DFT results

compound; symmetry; case; experimental value; functional; computed band gap E_g [eV]
ordered In0.75Al0.25Sb0.25P0.75; Pmm2, orthorhombic; -; -; PBE; 0.34
rocksalt cadmium selenide; -; initial space group Pmmn; CdSe (wurtzite, P63mc): band gap = 1.75 eV (298 K); LDA; 0.00
MoSSe; P-3m1, trigonal; -; MoSSe (P3m1): optical gap = 1.68 eV (film, 1 layer, photoluminescence); r2SCANh; 1.23
10H-zinc sulphide; -; initial symmetry P63mc; ZnS (β (cubic)): band gap = 3.6 eV (direct); WC; 2.25
titanium dioxide; P4_2/nmc, tetragonal; in the HfO2 lattice; unstrained TiO2 (anatase, I41/amd): band gap = 3.3 eV (298 K, stated as direct); HSE06; 3.27
ordered Zr0.5Hf0.5O2; P2_1, monoclinic; -; -; PBEsol; 3.67
ScSbSe2Te; R3m, rhombohedral; uniaxial [1-100] strain of +2.25%, laterally clamped; -; WC; 0.58
half-Heusler TiPtSn; F-43m; +3% biaxial strain in the (001) plane; -; GW (G0W0 from PBE); 0.83